We ran r2SCAN on Ag substituting for Ni in Hf2PtNiGe2 [P-4m2] (1 in 4) (remark: doubtful) and found that its net spin magnetic moment per cell is 0.144 μB and its maximum local spin moment is 0.017 μB. When Ba₂ZnCdO₂Se₂ [#6] is calculated with r2SCAN, the directionally averaged hole effective mass (harmonic mean) is 0.556 m_0. We ran MACE-MPA-0 (machine-learned potential) on Ti₂RuAl [#123] and found that its B0 is 126 GPa. We ran PBEsol on a neutral arsenic monovacancy in In₂Al₂P₃As [#1] (under +0.5% of biaxial strain in the (001) plane (on the ordered crystal's own axes), 32-atom cell, from the pure elements) and found that its formation energy E_f is 3.31 eV. When neutral nickel on the titanium site in NiTi₂ [#225] (24-atom cell, Ti-rich) is calculated with PBE, the formation energy E_f is -0.66 eV. We ran HSE06@PBE on the (112̄0) ilmenite-type MgGeO₃ surface (4.9 Å film) and found that its ionization potential is 8.16 eV. When the (001) ordered Ge₀.₅Si₀.₅O₂ surface [#4] (7.0 Å film) is calculated with PBEsol, the ionization potential is 8.07 eV. When the (110) SrB₆ surface [#221] (14.7 Å film) is calculated with PBEsol, the calculated E_gap is 0.00 eV. Measurements on bulk SrB6 (cubic hexaboride, Pm-3m) find a band gap of 1.15 eV (single crystal, ARPES). We ran LDA on Ga₂AlAs₃ [#156] (remark: doubtful: it includes the strain energy of another functional's geometry) and found that its formation energy is -0.36 eV atom⁻¹. When an atomically thin sheet of InTe [#194] (1 layer) is calculated with LDA, the calculated E_gap is 1.45 eV. In the lab, InTe (P63/mmc) shows a band gap of 2.1 eV (film, 1 layer, scanning tunnelling spectroscopy). When the (110) NiCu surface [#221] (4.0 Å film) is calculated with PBE, the electronic density of states near the Fermi level (within about 0.2 eV) is 1.559 states/eV per atom, the spin polarisation near the Fermi level is -73.94 % and the maximum local spin moment is 0.483 μB. When an atomically thin sheet of Bi₄SSeTe₄ [#12] (2 layers) is calculated with HSE06@PBE, the calculated E_gap is 0.82 eV. When an atomically thin sheet of Mo₃TeSe₅ is calculated with PBEsol, the ⟨dNN⟩ is 2.537 Å, the thickness excluding van der Waals radii is 3.539 Å, the unit-cell parameter a is 5.716 Å, the mean Te–neighbor distance (3 nearest neighbors) is 2.692 Å and the mean Se–neighbor distance (3 nearest neighbors) is 2.518 Å. When neutral zirconium on the hafnium site in Sr₂HfZrO₆ [#53] (40-atom cell) is calculated with LDA, the calculated max. energy gap near EF is 3.623 eV and the calculated highest occupied to lowest unoccupied eigenvalue gap is 3.623 eV. We ran LDA on C11b MoSi₂ and found that its electronic density of states near the Fermi level (within about 0.4 eV) is 0.132 states/eV per atom. We ran r2SCAN on a neutral zinc monovacancy in perovskite KZnF₃ [#221] (35-atom cell) and found that its mean radial displacement of the defect's first coordination shell (positive outward) is 0.207 Å and its greatest distance moved by any host atom is 0.233 Å. When a nitrogen-for-oxygen substitution (4-fold site) in M'-YTaO₄ [#13] (1 in 16) is calculated with r2SCAN, the net spin magnetic moment per cell is 1 μB and the maximum local spin moment is 0.528 μB. When SiO₂ [#182] is calculated with MACE-MPA-0+D3(BJ) (machine-learned potential), the average volume per atom is 15.7 Å3/atom. Measurements on SiO2 (P3121) find a volume of 12.58 Å³/atom (diffraction). We ran PET-OMat-S (machine-learned potential) on Mg₆Sb₂PAs [#12] and found that its B0 is 44 GPa. When a sheet of MgSn2Ge3O6 is calculated with HSE06 (remark: doubtful), the electron affinity χ is 2.39 eV. We ran PET-OMAD-S (machine-learned potential) on an atomically thin sheet of VSn₂SSe₅ [#8] (1 layer) (remark: doubtful: it includes the strain energy of another functional's geometry) and found that its formation energy is -0.43 eV atom⁻¹. We ran r2SCAN on SnSe2 [Fd-3m] and found that its B0 is 37 GPa. When a gallium-for-silicon substitution in β-Y₂Si₂O₇ (1 in 6) is calculated with MACE-MPA-0 (machine-learned potential), the substitutional energy is 4.37 eV. We ran MEAM (force field) on bcc Fe [Im-3m] and found that its average volume per atom is 11.7 Å3/atom. Experiment gives it a volume of 11.78 Å³/atom (diffraction).